Calculated properties

compound, symmetry, expt., method, cell volume per atom [Å³ per atom]
rhombohedral In, No. 166, In (I4/mmm): volume = 25.49 Å³/atom (diffraction), PBEsol, 26
monoclinic ordered YSc0.75Al0.25N2, No. 10, -, PET-OMat-S (machine-learned potential), 13